Within HSE06@PBE, a neutral sulfur-on-selenium antisite in CdPb2S2Se in P3m1, No. 156 (supercell size: 24 atoms) is found to have a calculated widest gap near the Fermi level of 1.113 eV and a calculated gap between filled and empty levels of 1.113 eV. Within MACE-MPA-0+D3(BJ) (machine-learned potential), Cl substituting for Se in W2Mo2S7Se in P3m1 (1 in 4) is found to have a substitution energy of 0.11 eV. Within r2SCAN+D3(BJ), the (010) surface of Ga2AsCl in Pmn21, No. 31 (8.4 Å thin film) (remark: doubtful: the cell's symmetry or starting geometry may have kept it from a lower structure) is found to have a work function of 5.65 eV. The (0001) surface of dhcp cobalt in P63/mmc, No. 194 (13.9 Å thin film) was studied in DFT (PBEsol), where its work function equals 5.10 eV. In experiments on Co (hcp, P63/mmc), the work function is 5.1 eV ((0001) face, 300 K, photoemission). Within HSE06@PBE, the (11-20) surface of α-germanium telluride in R3m, No. 160 (10.4 Å thin film) is found to have a calculated band gap of 0.80 eV. As measured, bulk GeTe (distorted rock salt, R3m) has a band gap of 0.6 eV. The (110) surface of lithium hydride in Fm-3m, No. 225 (11.4 Å thin film) was studied in DFT (PBE), where its ionization potential equals 4.37 eV. A (100) film of GeSiN2O (about 10 Å thick (on the ordered crystal's own axes), with Sb for the outermost N) was studied in DFT (PBE), where its calculated smallest direct gap equals 1.137 eV. PdNiCo2Fe4 in Pmma, No. 51 was studied in PET-OMat-S (machine-learned potential) (remark: doubtful: it relaxed to a cell whose proportions differ from the given one's by over 8%), where its volume equals 12.1 Å³ per atom.